Simulation summary

Formula; Space group; Method; Remark; Result; observed
Ti2NbC2Si; P-6m2; r2SCAN; -; "density 5.415 g/cm³; mean distance to the nearest neighbour 2.235 Å; lattice constant a 3.104 Å; lattice constant c 17.69 Å; mean distance from the Nb site to its 3 nearest neighbours 2.174 Å"; -
wurtzite MgTe; -; r2SCAN; -; "density 3.739 g/cm³; mean distance to the nearest neighbour 2.797 Å; lattice constant a 4.573 Å; lattice constant c 7.452 Å; mean distance from the Mg site to its 4 nearest neighbours 2.798 Å"; density = 3.86 g/cm³ (wurtzite, calculated density), a = 4.54, c = 7.39 Å (wurtzite, 298 K)
RbScMgBr6; P312; r2SCAN; -; "density 3.318 g/cm³; mean distance to the nearest neighbour 2.748 Å; lattice constant a 6.898 Å; lattice constant c 7.703 Å; mean distance from the Mg site to its 6 nearest neighbours 2.678 Å"; -
Cd2CuGaSe4; I-4; HSE06; -; "density 5.516 g/cm³; mean distance to the nearest neighbour 2.490 Å; lattice constant a 5.901 Å; lattice constant c 11.65 Å; mean distance from the Se site to its 4 nearest neighbours 2.549 Å"; -
PbSn; R-3m; r2SCAN; -; "density 6.990 g/cm³; mean distance to the nearest neighbour 2.907 Å; lattice constant a 4.785 Å; lattice constant c 46.86 Å; mean distance from the Pb site to its 4 nearest neighbours 2.940 Å"; -
Ti3HfC2N2; Cmmm; r2SCAN; -; "density 7.463 g/cm³; mean distance to the nearest neighbour 2.156 Å; lattice constant a 6.192 Å; lattice constant b 8.675 Å; lattice constant c 3.100 Å; mean distance from the Hf site to its 6 nearest neighbours 2.221 Å"; -
MnP-type IrSi; Pnma; PBEsol; -; "density 13.03 g/cm³; mean distance to the nearest neighbour 2.411 Å; lattice constant a 5.532 Å; lattice constant b 3.243 Å; lattice constant c 6.261 Å; mean distance from the Ir site to its 10 nearest neighbours 2.649 Å"; density = 13.1 g/cm³, a = 5.558, b = 3.211, c = 6.273 Å (diffraction, on the paper's own axes)
PbFCl-type BrCeO; -; PBEsol; -; "density 6.455 g/cm³; mean distance to the nearest neighbour 2.618 Å; lattice constant a 3.978 Å; lattice constant c 7.673 Å; mean distance from the Ce site to its 4 nearest neighbours 2.329 Å"; a = 4.138, c = 7.487 Å
AuLuSSe; R-3m; r2SCAN; -; "density 8.898 g/cm³; mean distance to the nearest neighbour 2.649 Å; lattice constant a 4.325 Å; lattice constant c 33.38 Å; mean distance from the Au site to its 7 nearest neighbours 2.812 Å"; -
PdRuSi2; Fm-3m; r2SCAN; -; "density 8.293 g/cm³; mean distance to the nearest neighbour 2.579 Å; lattice constant a 5.955 Å; mean distance from the Si site to its 8 nearest neighbours 2.579 Å"; -
BaLuTe2; R-3m; r2SCAN; -; "density 6.910 g/cm³; mean distance to the nearest neighbour 3.160 Å; lattice constant a 4.501 Å; lattice constant c 23.32 Å; mean distance from the Lu site to its 6 nearest neighbours 3.066 Å"; -
Mo3S4Se2; P3m1; r²SCAN+rVV10; -; "density 5.664 g/cm³; mean distance to the nearest neighbour 2.445 Å; lattice constant a 3.239 Å; lattice constant c 18.52 Å; mean distance from the Mo site to its 6 nearest neighbours 2.461 Å"; -
AsO4Sc; P21/c; r2SCAN; -; "density 4.883 g/cm³; mean distance to the nearest neighbour 1.859 Å; lattice constant a 5.442 Å; lattice constant b 4.577 Å; lattice constant c 5.336 Å; β of the conventional cell 109.8 °"; -
pyrite-type GeO2; -; r2SCAN; -; "density 6.720 g/cm³; mean distance to the nearest neighbour 1.918 Å; lattice constant a 4.694 Å; mean distance from the Ge site to its 6 nearest neighbours 1.918 Å"; GeO2 (phase not stated): density = 4.228 g/cm³ (given as specific gravity)
La2O3; P42/mcm; r2SCAN; -; "density 5.722 g/cm³; mean distance to the nearest neighbour 2.391 Å; lattice constant a 5.659 Å; lattice constant c 5.905 Å; mean distance from the La site to its 5 nearest neighbours 2.425 Å"; La2O3 (hexagonal, P-3m1): density = 6.51 g/cm³ (X-ray)
Mn3Sn; Fm-3m; r2SCAN; not the ground state; "density 7.204 g/cm³; mean distance to the nearest neighbour 2.769 Å; lattice constant a 6.394 Å; mean distance from the Sn site to its 8 nearest neighbours 2.769 Å"; -